{"formula": "tetragonal Pb3Ir4FeLa2", "sg": "P-4m2, tetragonal", "xc": "r²SCAN", "density of states within about 0.2 eV of the Fermi level [states/eV per atom]": 0.761, "spin polarisation near the Fermi level [%]": -38.28, "largest spin moment on one atom [μB]": 3.278}
{"formula": "Mo2GaC MAX phase", "sg": "P63/mmc", "case": "+2.25% shear strain between [1-100] and [11-20]", "xc": "GGA-PBEsol", "density of states within about 0.2 eV of the Fermi level [states/eV per atom]": 0.568, "energy relative to the unstrained cell [meV/atom]": 2.257, "shear stress [GPa]": 2.449}
{"formula": "Ga5ScN6", "sg": "Pmm2", "xc": "r²SCAN", "transverse speed of sound in a polycrystal [km/s]": 3.976, "elastic Debye temperature [K]": 577.9}
{"formula": "tetragonal ordered AlP0.2Sb0.8", "sg": "I-4, tetragonal", "case": "under 3 GPa pressure", "xc": "PET-OMAD-S (machine-learned potential)", "volume [Å³ per atom]": 25.8}
{"formula": "tetragonal AgAu2Sb", "sg": "P4/mmm, tetragonal", "case": "cell parameters taken from Pd2AgSb", "xc": "PET-OMat-S (machine-learned potential)", "remark": "doubtful: it relaxed to a cell whose proportions differ from the given one's by over 8%", "elastic constant C11 [GPa]": 212.5, "elastic constant C12 [GPa]": 123.3, "elastic constant C13 [GPa]": 182.9, "elastic constant C33 [GPa]": 170.3, "elastic constant C44 [GPa]": 54.58}
{"formula": "wurtzite-derived Zn2PN3", "xc": "HSE", "calculated band gap [eV]": 4.20, "measured": "band gap = 4.2 eV (powder, N K-edge X-ray emission and absorption spectroscopy)"}
{"formula": "TaTiNb5Pd", "sg": "Immm", "case": "+1.2% uniaxial strain along [100]", "xc": "GGA-PBEsol", "density of states within about 0.2 eV of the Fermi level [states/eV per atom]": 1.268, "energy relative to the unstrained cell [meV/atom]": 1.123, "uniaxial stress, positive in tension [GPa]": 1.694}
{"formula": "rhombohedral Sb4Te3", "sg": "R-3m, rhombohedral", "case": "biaxially strained by -1.5% in the (0001) plane", "xc": "rev-vdW-DF2", "energy relative to the unstrained cell [meV/atom]": 3.305, "mean in-plane stress, positive in tension [GPa]": -1.092}
{"formula": "trigonal ordered AlTe0.5Se0.5", "sg": "P-3m1, trigonal", "xc": "evGW0@r²SCAN", "calculated band gap [eV]": 1.94}
{"formula": "tetragonal Ga2Cu6Ca", "sg": "P4/mmm, tetragonal", "xc": "HSE", "density of states within about 0.2 eV of the Fermi level [states/eV per atom]": 0.315}
{"formula": "orthorhombic CrZn2S4", "sg": "Fmm2, orthorhombic", "xc": "HSE", "calculated band gap [eV]": 2.09}
{"formula": "tetragonal lead(IV) oxide (PbO2)", "sg": "I4_1/amd, tetragonal", "xc": "optPBE-vdW", "volume [Å³ per atom]": 16.9, "measured": "PbO2 (P42/mnm): volume = 13.88 Å³/atom (diffraction)"}